- zinc-blende GaAs (space group F-43m): DFT-r2SCAN (remark: without LO-TO splitting) ω_max(Γ) 265 cm-1; vs experiment: highest zone-centre phonon 267.5 cm⁻¹ (zone-centre TO phonon)
- SnHf₃O₈ (space group Immm): DD-RSH-CAM+SOC calculated min. direct gap 5.874 eV
- Zn₇Se₂Te₅ (space group R3m): PBEsol0+SOC calculated band-gap energy 1.81 eV
- HgGaAsS (space group R3m): DFT-HSE06 volume per atom 24.2 Å^3/atom
- zinc-blende GaN (space group F4̄3m), +1.5% uniaxial strain along [111]: WC energy difference ΔE with respect to the unstrained lattice 2.850 meV atom⁻¹, σ_uniaxial (tensile > 0) 5.325 GPa
- ZrCu₂Ni₂Ga (space group Imm2): DFT-PBEsol bulk modulus B 171 GPa
- GaB (space group R3m): DFT-r2SCAN average DOS within approximately ±0.2 eV of the Fermi level 0.200 states/eV per atom, average Fermi velocity 12.81 10⁵ m/s, direction-averaged Drude plasma frequency 9.225 eV, Drude ħω_p (ab-plane component) 8.578 eV, bare c-axis plasma frequency ω_p,c 10.40 eV, direction-averaged resistivity scaling figure of merit (ρ_0λ) 8.544 10⁻¹⁶ Ω m²
- SrIn2O4 (space group Pnma), -3% biaxial strain in the (010) plane, other dimensions held: DFT-HSE06 calculated min. direct gap 3.865 eV; vs experiment: unstrained SrIn2O4 (tunnel structure, Pnma): band gap 3.6 eV
- AgInTe₂ (space group I4̄2m): GAM volume per atom 40.2 Å^3/atom; vs experiment: AgInTe2 (I-42d): volume 33.02 Å³/atom (diffraction)
- RbAgTe (space group P6₃/mmc): SevenNet-l3i5 (machine-learned potential) (remark: without LO-TO splitting) ω_max(Γ) 126 cm-1
- MgSc₂Au (space group Fm3̄m): PET-OMAD-S (machine-learned potential) (remark: without LO-TO splitting) ω_max(Γ) 277 cm-1
- ordered Zr₀.₅Ti₀.₅N (space group P6̄m2): DFT-PBEsol ΔE_f -1.83 eV/atom